{"formula": "KCuF6", "sg": "R-3", "xc": "HSE06", "remark": "doubtful: two programs disagree under PBEsol", "volume [Å^3/atom]": 14.8}
{"formula": "trigonal BAl2N2As", "sg": "P3m1", "xc": "PBEsol", "volume [Å^3/atom]": 11.7}
{"formula": "γ′-TiCo3", "case": "+1.5% uniaxial strain along [111]", "expt.": "unstrained TiCo3 (Pm-3m): volume 11.80 Å³/atom (diffraction)", "xc": "PBEsol", "volume [Å^3/atom]": 11.3}
{"formula": "Ti2Mo5", "sg": "C2/m", "xc": "HSE06", "volume [Å^3/atom]": 15.5}
{"formula": "orthorhombic LuSeCl", "sg": "Pmmn", "xc": "LDA", "volume [Å^3/atom]": 25.4}
{"formula": "monoclinic C6F4I2", "sg": "P2_1/c", "expt.": "volume 17.39 Å³/atom (180 K, diffraction)", "xc": "HSE06+D3", "volume [Å^3/atom]": 18.7}
{"formula": "tetragonal copper cadmium indium selenide CuCd2InSe4", "sg": "I-42m", "xc": "PET-OMAD-S+D3(BJ) (machine-learned potential)", "volume [Å^3/atom]": 25.2}
{"formula": "rhombohedral intermetallic Hf2Co3Fe", "sg": "R-3m", "xc": "SevenNet-l3i5 (machine-learned potential)", "volume [Å^3/atom]": 13.8}